Computed values

* CaGaNbO5 [C2/c]: r²SCAN effective electron mass in the c direction 0.60 m0, effective electron mass along a* 1.4 m0, electron mass parallel to the b-axis 1.8 m0
* Sr3PtO6 [R-3]: r²SCAN magnetization M 0.20 μB per atom
* Ca2Pd6Sb [C2/m]: r²SCAN colour parameter L* 78, CIE 1976 a* coordinate 0.00, CIELAB yellow-blue coordinate b* 4, CIELAB chroma C* 4
* orthorhombic Ag1 Ir1 Mg3 [Cmcm], Ir-193 Moessbauer spectrometry: r²SCAN Ir isomer shift relative to Ir metal 0.33 mm/s
* monoclinic Cu1 Ni2 Sc2 [C2/c]: r²SCAN bandwidth of hyperbolic dispersion 0.00 eV, mean imaginary part of the interband dielectric function from 800 to 2500 nm 41
* Ni3Rh [I4/mmm]: r²SCAN 11 component of the elastic stiffness tensor in Voigt notation 308 GPa, 12 component of the elastic stiffness tensor in Voigt notation 184 GPa, 13 component of the elastic stiffness tensor in Voigt notation 180 GPa, 33 component of the elastic stiffness tensor in Voigt notation 319 GPa, 44 component of the elastic stiffness tensor in Voigt notation 139 GPa, 66 component of the elastic stiffness tensor in Voigt notation 145 GPa
* triclinic Cu1 O15 V6 [P1]: r2SCAN+U saturation magnetisation μ_0M_s 0.044 T
* ThPb3 [Pm-3m]: r²SCAN shear modulus G 14.6 GPa, Young's modulus of elasticity 40.7 GPa, transverse contraction ratio 0.39, ρ 12.1 g/cm3, K 64.0 GPa, elastic anisotropy (universal index) 2.9 [measured: density = 12.38 g/cm³ (L12, 298 K, X-ray powder diffraction)]
* monoclinic Ba5 Cr1 N5 [C2/m]: r2SCAN+rVV10 shifted to the HSE06 gap long-wavelength refractive index 3.30, electronic dielectric constant 10.9, index of refraction at 589 nm 2.75, optical birefringence (λ → ∞) 0.824, birefringence Δn at 589 nm 0.482, photon energy at which the direct absorption coefficient reaches 1 μm⁻¹ 0.61 eV
* orthorhombic Br3 Cl4 Cs3 Sn2 [Immm]: r2SCAN+rVV10 shifted to the HSE06 gap long-wavelength refractive index 2.13, electronic dielectric constant 4.55, index of refraction at 589 nm 2.33, optical birefringence (λ → ∞) 0.351, birefringence Δn at 589 nm 0.462, photon energy at which the direct absorption coefficient reaches 1 μm⁻¹ 1.39 eV
* tetragonal Ir3 Ru1 Y4 [I4/mmm]: r²SCAN (ρλ)_max (worst transport axis) 17.3 ×10⁻¹⁶ Ω m²
* tetragonal Cs1 F1 Rb2 Te1 [P4/mmm]: r2SCAN+rVV10 shifted to the HSE06 gap long-wavelength refractive index 1.93, electronic dielectric constant 3.74, index of refraction at 589 nm 2.04, optical birefringence (λ → ∞) 0.006, birefringence Δn at 589 nm 0.015, Abbe number V_d 11
* monoclinic Cu1 Ge2 Mg2 [C2/m]: r²SCAN plasma energy 4.74 eV, v_F,rms 7.82 ×10⁵ m/s, ρ·λ 18.1 ×10⁻¹⁶ Ω m², ħω_p,min 3.83 eV, largest intraband plasma frequency 5.47 eV, product of bulk resistivity and mean free path (ρ_0λ) along the optimal axis 14.2 ×10⁻¹⁶ Ω m²
* HfBi [Cmcm]: r²SCAN 5d-projected local density of states at the Fermi level per eV per hafnium atom 0.77, 6s-projected local density of states at the Fermi level per eV per bismuth atom 0.011, 6p-projected local density of states at the Fermi level per eV per bismuth atom 0.16
* In12Sn3Bi [P4/mmm]: r²SCAN reflectance (λ = 450 nm) 86 %, reflectance (λ = 550 nm) 86 %, reflectance (λ = 633 nm) 84 %, reflectance (λ = 650 nm) 84 %
* LaYCo2 [Amm2]: r²SCAN La 5d orbital occupancy per atom 2.4, DOS-weighted average of E − E_F over occupied La 5d states -1.77 eV, La 4f orbital occupancy per atom 0.2, DOS-weighted average of E − E_F over occupied La 4f states -1.32 eV, Y 4d orbital occupancy per atom 2.0, DOS-weighted average of E − E_F over occupied Y 4d states -1.77 eV
* tetragonal Al2 Rh3 Zn1 [P4/mmm]: r²SCAN mean imaginary part of the interband dielectric function from 800 to 2500 nm 20
* C14H32N2O8P2 [P-1]: r2SCAN+rVV10 O 2p orbital occupancy per atom 4.5, O 2p-band center vs. VBM (occupied states) -3.43 eV, N 2p orbital occupancy per atom 4.2, N 2p-band center vs. VBM (occupied states) -5.27 eV
* tetragonal Ge2 Rh2 Tb1 [I4/mmm]: r²SCAN formation energy -0.97 eV/atom
* tetragonal Cu1 Mn4 Zr5 [P4/mmm]: r²SCAN plasma energy 3.43 eV, v_F,rms 3.30 ×10⁵ m/s, ρ·λ 15.1 ×10⁻¹⁶ Ω m², ħω_p,min 0.78 eV, largest intraband plasma frequency 4.16 eV, product of bulk resistivity and mean free path (ρ_0λ) along the optimal axis 10.3 ×10⁻¹⁶ Ω m²
* orthorhombic K1 Li1 Se3 U1 [Cmcm]: r2SCAN+rVV10 unsigned on-site spin magnetic moment (U, w/ SOC) 1.88 μ_B, spin contribution to the total magnetic moment with SOC 1.89 μB per formula unit
* tetragonal Cu1 Ir3 La2 P4 [P4̄m2]: r²SCAN nearest-neighbour bond length d(Ir–P) 2.36 Å, nearest-neighbour bond length d(Cu–P) 2.47 Å, nearest-neighbour bond length d(La–P) 3.15 Å
* monoclinic Al4 Ga2 La3 [C2/m]: r²SCAN Ga 4p orbital occupancy per atom 2.4, DOS-weighted average of E − E_F over occupied Ga 4p states -2.02 eV, Al 3p orbital occupancy per atom 2.2, DOS-weighted average of E − E_F over occupied Al 3p states -2.07 eV
* tetragonal Fe2 Ni1 Si1 [P4/mmm]: r²SCAN saturation magnetisation μ_0M_s 1.34 T, spin polarization ratio at the Fermi level -6 % [measured: Fe2 Ni1 Si1 (inverse Heusler, Hg2CuTi type, F-43m): saturation moment per atom = 1.025 μB (SQUID magnetometry)]